Computed values

We ran r2SCAN on Mn2Ga3Si2 (space group I4/mmm) and found that its volume is 14 Å³/atom.
When Mg3SbP (space group C2/m) is calculated with r2SCAN+rVV10, the volume is 25 Å³/atom.
When BiNb2O7 (space group P1, triclinic) is calculated with r2SCAN+rVV10, the volume is 13 Å³/atom.
We ran r2SCAN+rVV10 on Ti2CN4 (space group P-1) and found that its volume is 12 Å³/atom.
When MnP-type RhSb is calculated with r2SCAN+rVV10, the volume is 18 Å³/atom. Experiment gives it a volume of 18.26 Å³/atom (diffraction).
When V3As2Se3 (space group P2_1/m, monoclinic) is calculated with r2SCAN+rVV10, the volume is 19 Å³/atom.
When Mo3O5 (space group P2_1/c, monoclinic) is calculated with r2SCAN+U, the volume is 12 Å³/atom.
We ran r2SCAN+U+rVV10 on YFeAsO6 (space group P4_2/mmc, tetragonal) and found that its volume is 12 Å³/atom.
When Cu3VO6 (space group Cmc2_1, orthorhombic) is calculated with r2SCAN+U, the volume is 13 Å³/atom.
When Bi (space group P6/mmm, hexagonal) is calculated with r2SCAN+rVV10, the volume is 33 Å³/atom. Experimentally, Bi (R-3m) has a volume of 35.39 Å³/atom (diffraction).
We ran r2SCAN on BaZn2S3 (space group Pca2_1, orthorhombic) and found that its volume is 24 Å³/atom.
We ran r2SCAN on Ba2GaO3 (space group P-1) and found that its volume is 20 Å³/atom.
We ran r2SCAN+rVV10 on Bi3O2S2F (space group I4mm) and found that its volume is 19 Å³/atom.
We ran r2SCAN+rVV10 on CoTe2 (space group Pbca, orthorhombic) and found that its volume is 22 Å³/atom. When CoTe2 (Pnnm) is measured, the volume is 21.60 Å³/atom (diffraction).
We ran r2SCAN on TiTaCr (space group Imma, orthorhombic) and found that its volume is 16 Å³/atom.
When AgF2 (space group I2_12_12_1, orthorhombic) is calculated with r2SCAN, the volume is 16 Å³/atom. Experimentally, AgF2 (Pbca) has a volume of 13.59 Å³/atom (diffraction).